Calculated properties

| formula | measured | theory | average volume per atom [A^3/atom] |
|---|---|---|---|
| B1 CaTe | volume 31.93 Å³/atom (diffraction) | r²SCAN+rVV10 | 32 |